According to r²SCAN, tetragonal LiThH4 (P4/mmm, #123) has a mass per unit volume of 5.69 g cm⁻³, an energy relative to competing phases of 130 meV per atom, an atomisation energy per atom of 3.21 eV per atom and a N(E_F) of 0.25 per eV per atom.

At the r²SCAN level, rhombohedral CaIr2Al (R-3m, #166) shows a formation energy from the elements of -0.72 eV per atom.

According to r2SCAN+rVV10, trigonal Bi2Mg2Te5 (P-3m1, #164) has an atomic volume of 31.1 Å³/atom.

At the vdW-DF3-opt2 level, trigonal Zr4PSBr4 (P-3m1, #164) shows a mass per unit volume of 5.40 g cm⁻³ and a N(E_F) of 0.282 per eV per atom.

According to r²SCAN, orthorhombic Ba3I5Cl (Amm2, #38) has an ε_∞ of 3.94.

At the HSE06+D3 level, rhombohedral Lu2MgSe4 (R-3m, #166) shows a calculated smallest direct band-gap energy E_g,dir of 3.44 eV, a mass per unit volume of 6.88 g cm⁻³ and an energy relative to competing phases of 67 meV per atom.

At the r2SCAN+rVV10 level, orthorhombic BaIn2Br4 (Pmmn, #59) shows a formation energy from the elements of -1.47 eV per atom.

At the r²SCAN level, Th3P4-type La3S4 shows a calculated E_gap of 0.00 eV.

In experiments on SrSnO3 (Pnma), the band gap is 3.9 eV (powder, 295 K, UV-Vis-NIR reflectance). According to G0W0 with the Wannier-Mott model (from r2SCAN), orthorhombic strontium stannate (Pnma, #62) (remark: with the binding by the Wannier-Mott model) has a calculated optical energy gap from BSE on top of G0W0 of 3.81 eV.

At the r2SCAN+rVV10 level, K2In3 (I4/mmm) shows a mass per unit volume of 4.01 g cm⁻³, an energy relative to competing phases of -1 meV per atom and an atomisation energy per atom of 2.20 eV per atom.

At the HSE level, K3Be2F7 (C2) shows a calculated E_gap of 9.39 eV.

At the r²SCAN level, LaNi2 (I4/mmm) shows a net magnetic moment μ of 0.00 Bohr magnetons per atom.

According to r²SCAN, Lu3Al (Pm-3m) has a formation energy from the elements of -0.20 eV per atom.

At the HSE06 with spin-orbit coupling level, monoclinic Cd3PI2Br (Pm, #6) shows a Rashba parameter at the valence band maximum (HSE06) of 0.11 eV Å, a HSE06-calculated overall uniaxial share of spin polarisation at the conduction band edge of 71 %, a difference between the minimum direct gap and the fundamental gap (HSE06+SOC) of 0.00 eV, a HSE06 overall share of valence-band-edge spins along a single axis of 75 % and a ΔE_valley (VBM, HSE06) of 0.000 meV.

According to r2SCAN+rVV10, orthorhombic KSr3SnSb (Pmc21, #26) has an atomic volume of 37.6 Å³/atom.

At the r2SCAN+rVV10 level, tetragonal BaCdBiAs (I4/mmm, #139) shows a net magnetic moment μ of 0.00 Bohr magnetons per atom.